{"compound": "MgZnO2", "space_group": "R3m", "system": "+3.6% biaxial strain in the (10-10) plane", "method": "MS-B86bl", "calculated minimum direct energy gap [eV]": 1.606, "experiment": "MgZnO2 (alloy, P63mc): band gap = 4.5 eV (film)"}
{"compound": "AsGa₄P₃", "space_group": "P3m1", "system": "-0.5% biaxial strain in the (11-20) plane", "method": "r2SCAN+D4", "calculated minimum direct energy gap [eV]": 1.348}
{"compound": "AlAsGaSb", "space_group": "Cc", "method": "MACE-MPA-0 (machine-learned potential)", "v_L (polycrystal) [km s⁻¹]": 4.524, "polycrystalline shear wave velocity [km s⁻¹]": 2.499, "Debye temperature (elastic) [K]": 278.2}
{"compound": "CoFe₂Sn", "space_group": "F4̄3m", "method": "RPA@PBEsol", "remark": "doubtful: it includes the strain energy of another functional's geometry", "E_form [eV/atom]": 0.0}
{"compound": "zinc-blende CoN", "system": "-4.5% uniaxial strain along [110]", "method": "PBEsol", "remark": "without LO-TO splitting", "maximum zone-center phonon frequency (no LO-TO splitting) [cm^-1]": 656}
{"compound": "B₂MgS₂Se₂", "space_group": "Cm", "method": "PET-OMat-S+D3(BJ) (machine-learned potential)", "polycrystalline shear wave velocity [km s⁻¹]": 2.817, "Debye temperature (elastic) [K]": 353.6}
{"compound": "Ga₅N₃PSb", "space_group": "Imm2", "method": "PET-OMat-S (machine-learned potential)", "remark": "doubtful: it relaxed to a cell whose proportions differ from the given one's by over 8%", "volume [Å3/atom]": 16}
{"compound": "Al₂As₅B₂Ga", "space_group": "R3m", "method": "PET-OMat-S (machine-learned potential)", "single-crystal elastic constant C44 [GPa]": 42.68, "VRH Poisson's ratio": 0.249, "estimated Vickers hardness (empirical correlation) [GPa]": 7.205, "v_L (polycrystal) [km s⁻¹]": 5.699, "polycrystalline shear wave velocity [km s⁻¹]": 3.296, "Debye temperature (elastic) [K]": 403.6}
{"compound": "thortveitite-type O₇Sc₂Si₂", "method": "GW (G0W0 from HSE06)", "calculated band gap E_g [eV]": 7.9}
{"compound": "CGe₄Si₃", "space_group": "P3m1", "method": "PBEsol", "E_form [eV/atom]": 0.3}
{"compound": "Br₂ClCs₄F₄I", "space_group": "Amm2", "method": "SevenNet-l3i5 (machine-learned potential)", "E_form [eV/atom]": -1.9}
{"compound": "Cu₃Pt₂", "space_group": "R3̄m", "method": "r²SCAN", "D(E) averaged from about 0.2 eV below to about 0.2 eV above E_F [states/eV per atom]": 0.356}
{"compound": "BiO₆SbSr", "space_group": "P312", "method": "OFR2", "volume [Å3/atom]": 15}
{"compound": "RhTa₅", "space_group": "C2/m", "method": "r2SCAN+rVV10", "calculated band gap E_g [eV]": 0.0}
{"compound": "AgFLi₂O₄S", "space_group": "P4̄2m", "method": "HSE03+SOC", "conduction-band effective mass [mₑ]": 0.55}
{"compound": "3R-NbSe₂", "space_group": "R3m", "system": "-1% biaxial strain in the (0001) plane", "method": "r2SCAN+D3(BJ)", "minimum optical phonon frequency ω_min at the Γ point (imaginary modes negative) [cm^-1]": 136.3}
{"compound": "Cd₃Mn₂SeTe₄", "space_group": "I4̄m2", "method": "HSE06", "remark": "not the ground state", "magnetic moment [μB/atom]": 1.0}
{"compound": "Ba2SCl2", "space_group": "P-3m1", "method": "PET-OMat-S+D3(BJ) (machine-learned potential)", "E_form [eV/atom]": -2.6}
{"compound": "LiNaSe₄SnZn", "space_group": "Pc", "method": "r²SCAN", "static ε_r": 8}
{"compound": "C₂Mo₃", "space_group": "R3̄c", "method": "LDA", "D(E) averaged from about 0.2 eV below to about 0.2 eV above E_F [states/eV per atom]": 0.743}
{"compound": "AlTa", "space_group": "P4/nmm", "method": "r²SCAN", "theoretical density [g/cm³]": 10.03, "nearest-neighbor distance averaged over all atoms [Å]": 2.781, "unit-cell parameter a [Å]": 3.447, "c-axis length [Å]": 5.794, "avg. NN distance at the Ta site (14 neighbors) [Å]": 3.012}
{"compound": "CaCo₂Zr", "space_group": "P4/mmm", "method": "PET-OMat-S (machine-learned potential)", "volume [Å3/atom]": 18}
{"compound": "CrS₄Se₂W₂", "space_group": "P3m1", "method": "rVV10", "conduction-band effective mass [mₑ]": 1.59}
{"compound": "AlCa₃N", "space_group": "Pm3̄m", "system": "on the lattice of Ca3GaN", "method": "LDA", "minimum optical phonon frequency ω_min at the Γ point (imaginary modes negative) [cm^-1]": 150.4}